First-principles data

Formula, Space group, Case, measured, Method, Remark, Result
Ba5Sr2O5(O2)2, P-1, -, -, r2SCAN, -, static k value 28.0
Ba2HfS4, I4/mmm, -, -, HSE06, -, theoretical bandgap 1.64 eV
Hg3As2Se6, "I-43m, cubic", -, -, "derived from HSE06, and from the study of doping limits (r²SCAN+rVV10, against HSE06's band edges)", -, Fermi energy range ΔE_F between the two doping limits 1.62 eV
Ba6Mg2Bi, "P-62m, hexagonal", -, -, r²SCAN+rVV10, the magnetic order is undecided, net magnetic moment μ 0.00 Bohr magnetons per atom
Ni2Pb3Bi4, "Pmn2_1, orthorhombic", -, -, r2SCAN, -, ΔH_f 0.02 eV/atom
Hf2Ni3Pd3, "P3m1, trigonal", -, -, r2SCAN, -, ΔH_f -0.64 eV/atom
HfGe2MoTe3O2F16, "P1, triclinic", -, -, DD-r²SCANH with spin-orbit coupling, -, energy by which the lowest direct gap exceeds the band gap with the DD-r2SCANH functional 0.00 eV
silica, "P-62c, hexagonal", -, "SiO2 (quartz, P3121): band gap 9.0 eV (approximate)", r2SCAN, -, theoretical bandgap 6.26 eV
Ni5Rh2Ga, "P4/mmm, tetragonal", "face: (1 1 2), element: Rh", -, r2SCAN, -, surface energy of the most stable (112) termination 1.83 J/m^2; (112) work function for the energetically most favorable termination 4.82 eV; fraction of the (112) surface made up of rhodium when viewed from the top 25 %
BiZn6IO12, R-3, (11-20) surface, -, r²SCAN+rVV10, -, CBM depth below vacuum (semi-local functional) 5.62 eV; IE (semilocal DFT) 6.82 eV
LiMgCd2ZnInS6, "P2/m, monoclinic", -, -, r²SCAN+rVV10, -, net magnetic moment μ 0.00 Bohr magnetons per atom
potassium tetrasilicate, "P6_3/m, hexagonal", -, "K2Si4O9 (β): formation enthalpy -4330.4 kJ/mol, or -2.9921 eV/atom (298 K)", HSEsol, -, ΔH_f -2.83 eV/atom
Co2SeS3, Pm, -, -, r2SCAN, -, volume 15.2 Å³ per atom
GaSnSbO6, "P4_2nm, tetragonal", -, -, "the study of doping limits (r²SCAN, against HSE06's band edges)", -, VBM-referenced Fermi energy at the hole-doping limit 2.25 eV; depth of the n-type pinning level below the bottom of the conduction band -0.27 eV
FeAl5B3As8O32(AsO4), "C2, monoclinic", -, -, r²SCAN+U, -, bulk modulus B_0 48 GPa
calcium stannate, "Pnma, orthorhombic", Na incorporated on the Ca sublattice, -, "r²SCAN, against HSE06's band edges", -, dopant acceptor level above the VBM 1.11 eV; distance of the deepest charge transition level from the closer band edge 1.11 eV
W2Re5CN2, "P-6m2, hexagonal", -, -, r2SCAN, -, net magnetic moment μ 0.00 Bohr magnetons per atom
Pd13Be11Ga2, P4/mmm, (001) surface, -, RPBE, -, ΔE_C (RPBE) 4.01 eV; ΔE_ads(CH3) at the RPBE level 0.26 eV; ΔE(*C) − ΔE(*CH3) (GGA-RPBE) 3.75 eV
P4S7, P21/c, "scheme: MBD, parts: molecules", -, HSE06+MBD (on r²SCAN+rVV10's structures), -, E_latt (HSE06+MBD) 98.1 kJ/mol
Sc2Ir3Ga, "Cmmm, orthorhombic", (151) face, -, r2SCAN, -, E_surf 2.03 J/m^2
germanium disulfide, "P4_2/nmc, tetragonal", -, GeS2 (I-42d): volume 22.88 Å³/atom (diffraction), r2SCAN, -, volume 23.2 Å³ per atom
Th2Mg3Bi3, "P6_3/mcm, hexagonal", -, -, r²SCAN+rVV10, -, net magnetic moment μ 0.00 Bohr magnetons per atom
Ca7Sc2O10, "Cmcm, orthorhombic", -, -, r2SCAN, -, net magnetic moment μ 0.00 Bohr magnetons per atom
In3Al3SiS8, "P222, orthorhombic", -, -, r²SCAN+rVV10, -, formation energy with respect to competing phases 24 meV atom⁻¹
γ′-trinickel aluminide, -, -, saturation moment per atom 0.0575 μB (L12), r2SCAN, -, net magnetic moment μ 0.23 Bohr magnetons per atom
Bi2MgO5, Pbca, -, -, r2SCAN, -, bulk modulus B_0 104 GPa
PbZrO4, "P2/c, monoclinic", -, -, HSE06, -, theoretical minimum vertical gap between the valence and conduction bands 3.45 eV; theoretical energy gap including spin-orbit interaction 3.31 eV
ZrAu, "P4/nmm, tetragonal", -, -, r2SCAN, -, bulk modulus B_0 137 GPa
Bi4Ru6O19, "P1, triclinic", -, -, HSE06, -, theoretical bandgap 0.92 eV
Cs6OTe, P21/m, -, -, r²SCAN+rVV10, -, layer exfoliation energy 15.9 meV Å⁻²
Ge, Cmmm, -, "Ge (Fd-3m): volume 22.63 Å³/atom (298 K, diffraction)", r²SCAN+rVV10, -, volume 22.9 Å³ per atom
Sr7Sb2O12, "R32, rhombohedral", -, -, r2SCAN, -, theoretical bandgap 3.52 eV